Computed values

* 1T-TiSe2 [P-3m1]: PBE+rVV10L mean atomic volume 21.7 A^3/atom; vs measured: volume = 21.80 Å³/atom (diffraction)
* Cr2HfSi2 [#57]: PBE lattice parameter a 7.614 Å, unit cell dimension b 7.337 Å, unit-cell parameter c 4.996 Å